Crystal	Space group	System	experiment	Method	Remark	Result
Pb2Si2CGe3	Pm	-	-	DFT (PBE)	-	mean density of states in a window of roughly ±0.2 eV centred on E$_F$ 0.132 states/eV per atom
Ga$_2$InP$_3$	P3m1	-0.75% biaxial strain parallel to (0001)	-	DFT (PBEsol)	-	harmonic mean of the directional hole effective masses 0.204 mₑ
Zr$_4$CrC$_2$N$_3$	I4/mmm	constrained to the Zr$_4$TiC$_2$N$_3$ lattice	-	DFT (PBEsol)	doubtful: two programs disagree under PBEsol	net magnetic moment μ 0.26 Bohr magnetons per atom
HfPtSe$_2$Te$_2$	P3m1	-	-	vdW-DF-cx	-	mean density of states in a window of roughly ±0.2 eV centred on E$_F$ 0.167 states/eV per atom
In$_4$Te$_2$SeS	Pm	-	-	DFT (LDA)	doubtful: it includes the strain energy of another functional's geometry	E$_{form}$ -0.34 eV/atom
CaMnSSe	R3m	-	-	PET-OMat-S (machine-learned potential)	not the ground state	G$_H$ 28.76 GPa; Young's modulus E in the Hill approximation 74.56 GPa; C$_{11}$ 98.68 GPa; C$_{12}$ 45.95 GPa; C$_{13}$ 39.86 GPa; C$_{33}$ 100.4 GPa
rhombohedral As	-	optimized at 2 GPa from an initial R$\bar{3}$m cell	-	optB88-vdW	-	relative enthalpy ΔH vs. the Cmce polymorph -35.22 meV/atom
B$_3$NSb$_2$	P3m1	-	-	DFT (PBE)	-	density ρ 5.483 g/cm3; average nearest-neighbor distance 1.957 Å; unit-cell parameter a 3.467 Å; c-axis length 16.87 Å; avg. NN distance at the Sb site (4 neighbors) 2.225 Å
SiGe5N8	Pm	+3% biaxial strain in the (001) plane	-	DFT (PBEsol)	-	electron band mass 0.27 mₑ
ZnTiPt2	Fm-3m	-	-	DFT (r2SCAN)	-	mean density of states in a window of roughly ±0.2 eV centred on E$_F$ 0.612 states/eV per atom; Fermi velocity averaged over the Fermi surface 5.017 10⁵ m/s
NaGaSe$_2$	I$\bar{4}$2d	-	-	PET-OMat-S (machine-learned potential)	-	lowest ω$_{opt}$(Γ) (< 0 if imaginary) 51.63 cm-1
GaSbPAs	R3m	-	-	DFT (r2SCAN)	-	calculated min. direct gap 0.873 eV
Ga3AlO6	R3	-	Al0.5Ga1.5O3 (alloy, monoclinic beta, C2/m): band gap = 5.15 eV (film, XPS energy loss onset)	DFT (LDA)	-	calculated energy gap 2.84 eV
HfZrNbN$_3$	P$\bar{3}$m1	P$\bar{3}$m1 ordering, 33% unlike pairs	-	PET-OMat-S (machine-learned potential)	-	G$_H$ 123.8 GPa; Young's modulus E in the Hill approximation 319.8 GPa; highest Γ-point phonon frequency of the simulation cell 527.5 cm-1; relative energy E$_{rel}$ (reference: P3m1 ordering) -3.753 meV/atom; ν (Hill average) 0.291; longitudinal wave velocity of the polycrystalline aggregate 6.600 km s⁻¹
Ta$_2$O$_5$	Cmmm	+2.25% biaxial strain parallel to (001)	unstrained Ta2O5 (phase not stated): electronic permittivity = 4.84 (refractive index squared), refractive index = 2.24 (single crystal, at 514.5 nm)	DFT (PBE)	-	lowest ω$_{opt}$(Γ) (< 0 if imaginary) -103.7 cm-1; ε$_∞$ (isotropic average) 5.492; isotropically averaged refractive index n(λ → ∞) 2.344
Na$_2$PbCuBr$_6$	Fm$\bar{3}$m	-	-	DFT (r2SCAN)	doubtful	mean density of states in a window of roughly ±0.2 eV centred on E$_F$ 0.188 states/eV per atom
In$_2$Al$_2$AsSb$_3$	Imm2	-	-	DFT (PBEsol)	-	mean density of states in a window of roughly ±0.2 eV centred on E$_F$ 0.477 states/eV per atom
AgHg$_2$GaS$_4$	Pmn2$_1$	-	-	DFT (PBEsol)	-	E$_{form}$ -0.37 eV/atom
LiLaPbP$_2$	Pmmm	-1.5% biaxial strain parallel to (001)	-	DFT (PBE)	-	mean density of states in a window of roughly ±0.2 eV centred on E$_F$ 0.290 states/eV per atom; mean in-plane stress σ$_∥$ (positive = tensile) -2.287 GPa
TaNbCN	R3m	-	-	DFT (PBE)	-	E$_{form}$ -0.84 eV/atom
Ca$_2$CdSnF$_8$	P4mm	constrained to the Ca$_2$PbSnF$_8$ lattice	-	HSE06@PBE	-	calculated min. direct gap 4.555 eV
wurtzite ZnO	P63mc	+0.8% uniaxial strain along [1-100]	-	DFT (PBE)	-	strain averaged over the two transverse directions -0.280 %
Pd$_3$Cd$_3$Sb$_2$	Pm	-	-	DFT (PBEsol)	-	electronic density of states at the Fermi level N(E$_F$) 0.396 states/eV per atom
LiVTe$_3$O$_{12}$	P2	-	-	PBE+U	-	net magnetic moment μ 0.00 Bohr magnetons per atom